compound, symmetry, system, expt., method, remark, cell volume per atom [Å³/atom]
Hg4SeTe3, R3m, +0.5% uniaxial strain along [0001], -, AM05, -, 33.7
orthorhombic Sn2CdPb3S6, Cmmm, -, -, PBEsol, -, 24.0
hexagonal Sn3GaHf5, P63/mcm, -0.5% uniaxial strain along [1-100], -, MACE-MPA-0 (machine-learned potential), -, 20.7
monoclinic Ni6VNb, C2/m, -, -, PBEsol, -, 11.3
ilmenite NaSbO3, R-3, -0.5% biaxial strain in the (0001) plane, unstrained NaSbO3 (R-3): volume = 12.92 Å³/atom (diffraction), r2SCAN, -, 12.8
tetragonal Sn2Ni2CuAg3, P-4m2, -1.6% biaxial strain in the (001) plane, -, BLYP, doubtful: it relaxed to a cell whose proportions differ from the given one's by over 8%, 17.5
cubic ordered Si0.5Ge0.5C2P4, P-43m, -, -, PET-OMAD-S (machine-learned potential), -, 58.3
tetragonal ordered Hf0.25Zr0.75Se2, P-4m2, at 2 GPa, -, GFN1-xTB (tight binding), -, 23.4
trigonal In3SbAs2, P3m1, -, -, PBE, -, 31.6
NaSmS2, P4/mmm, -, -, PET-OMat-S (machine-learned potential), -, 23.1
monoclinic PbGe3Se4, Cm, -2% biaxial strain in the (010) plane, -, PBEsol, -, 22.9
rock salt zirconium nitride, -, +1% uniaxial strain along [001], unstrained ZrN (Fm-3m): volume = 11.99 Å³/atom (diffraction), PBE, -, 12.2
rhombohedral CdB2HfO6, R-3, at 6 GPa, -, PBEsol, -, 10.4
orthorhombic RuSe2 (ruthenium diselenide), Pnnm, -, RuSe2 (Pa-3): volume = 17.42 Å³/atom (diffraction), PBEsol, -, 18.0
tetragonal Al9WTi2, P4/mmm, -2.4% uniaxial strain along [001], -, PET-OMat-S (machine-learned potential), -, 15.5
tetragonal NiCoFe2, P4/mmm, -, -, PBE, -, 11.5
monoclinic Al2In6N7As, Cm, -, -, PET-OMAD-S (machine-learned potential), -, 15.4
B2 nickel monoaluminide, -, -, volume = 11.96 Å³/atom (diffraction), PBE, -, 12.1
tetragonal SnZr2Sr3O9, P4/mmm, at 4 GPa, -, r2SCAN, -, 13.7
hexagonal InN (indium nitride), P63/mmc, -, InN (P63mc): volume = 15.39 Å³/atom (diffraction), LDA, -, 12.5
cubic Mn (manganese), P4132, -, Mn (I-43m): volume = 12.20 Å³/atom (diffraction), MEAM (force field), -, 12.6
RuNiCu, I4mm, -, -, PBEsol, -, 11.8
tetragonal ordered Hf0.5Zr0.5SiO4, I-4m2, +2.4% uniaxial strain along [100], -, PET-MAD-S 1.6 (machine-learned potential), -, 11.0
trigonal TaHfVC3, P3m1, +0.5% biaxial strain in the (0001) plane, -, PBE, -, 11.0